Compound	Space group	Case	Theory	Remark	Result	experiment
Bi2Sb2PO4Cl	Cm, no. 8	-	MACE-MPA-0 (machine-learned potential)	-	volume per atom 19 Å3/atom	-
natrite (Na2CO3)	-	-	PBE	-	computed largest gap near EF 3.841 eV; computed E_gap (HOMO-LUMO) 3.841 eV	-
LiAlSiGeO6	C2, no. 5	-	SevenNet-0 (machine-learned potential)	-	bulk modulus 118 GPa	-
YSc4InN6	C2/m, no. 12	zirconium substituting for scandium (Zr(Sc)) (site 2 of 2), site fraction 1/12	PET-OMat-S (machine-learned potential)	-	substitution energy E_sub 0.0 eV	-
Nb3CN2	I4/mmm, no. 139	-	PBEsol	-	a-axis length 3.113 Å; lattice constant c 13.22 Å	-
Ga2AlAs3	Cm, no. 8	neutral gallium-on-arsenic antisite (Ga(As)) (next to 1 Al and 3 Ga), 30-atom cell, chemical potentials of the pure elements	PET-OMAD-S (machine-learned potential)	-	E_f 2.2 eV	-
AgTa2Sb3	P-4m2, no. 115	-	PBEsol	-	D(E) averaged from about 0.4 eV below to about 0.4 eV above EF 0.485 states/eV per atom	-
HfNbCN(11-20)	R3m, no. 160	thickness t = 7.9 Å	LDA	-	specific surface energy 3.4 J/m2	-
Ca4SbAsSe	P3m1	-	GLLB-SC	-	electron band mass 0.73 m_0	-
PtPdSe4	P21/c	neutral Pd-on-Pt antisite, 24-atom cell	PBEsol	-	computed E_gap (HOMO-LUMO) 0.062 eV	-
MnBi2Te4	R-3m, no. 166	-	r2SCAN+D3(BJ)	-	volume per atom 32 Å3/atom	volume 31.69 Å³/atom (diffraction)
PbSiGe2	P3m1	(11-20) surface, 4.2 Å film	PBE	-	workfunction 4.3 eV	-
zinc-blende SnC	F-43m	(110) surface, 7.1 Å film, hydrogen-capped	PBE	-	VBM depth below vacuum 4.5 eV	-
orthorhombic YMnO3	Pnma	(100) surface, 5.6 Å film	SevenNet-0 (machine-learned potential)	-	specific surface energy 1.0 J/m2	-
L12 Fe3Ni(1 1 1)	-	thickness t = 4.0 Å	LDA	doubtful: it includes the strain energy of another functional's geometry	specific surface energy 2.9 J/m2	-
hexagonal antiperovskite Ba3NSb	P63/mmc	-	PET-OMAD-S (machine-learned potential)	-	formation energy from the elements -0.9 eV/atom	-
GaBN2	R3m	(11-20) surface, 4.3 Å film	PET-OMat-S (machine-learned potential)	-	specific surface energy 1.1 J/m2	-
In2CS	R3m, no. 160	neutral indium vacancy defect (Vac(In)) (4-fold site), 28-atom cell, chemical potentials of the pure elements	MACE-MPA-0 (machine-learned potential)	-	E_f 1.6 eV	-
monoclinic HfO2	-	neutral hafnium vacancy defect (Vac(Hf)), Hf-rich environment, 24 atoms per supercell	PET-OMAD-S (machine-learned potential)	-	E_f 17.3 eV	-
Na3In2CoO6(0 1 0)	C2/m, no. 12	thickness t = 4.7 Å	PBEsol	-	VBM depth below vacuum 3.5 eV	-
PdPtGe2	Pmc2_1, no. 26	-	MACE-MPA-0 (machine-learned potential)	-	formation energy from the elements -0.5 eV/atom	-
Bi2Sb2Se3S3	-	2D form	LDA	-	VBM depth below vacuum 6.0 eV	-
TiSnS4	-	(110) film, about 8 Å thick (on the ordered crystal's own axes), with Te for the outermost S	PBE	-	conduction band minimum below the vacuum level 5.4 eV	-
GeSi2	P3m1	(11-20) surface, 5.8 Å film, hydrogen-capped	r2SCAN	-	slab thickness between the outermost non-H nuclei 3.881 Å; shortest distance between non-H atoms 2.341 Å	-